Computed values

Be2 Hg5 Te7 in R-3m | PET-OMat-S (machine-learned potential) | lowest optical phonon at the zone centre (negative if imaginary) -135.0 cm⁻¹
Cd5ZnS3Te3 in Cm | PBEsol | calculated smallest direct gap 0.611 eV
H1 Li1 Sn1 in P21/m | AM05 (remark: doubtful: it includes the strain energy of another functional's geometry) | formation energy -0.12 eV per atom
C8H16N2O8S2 in P-1 | PET-MAD-S 1.6+D3(BJ) (machine-learned potential) | volume 8.9 Å³ per atom [measured: volume = 9.32 Å³/atom (295 K, diffraction)]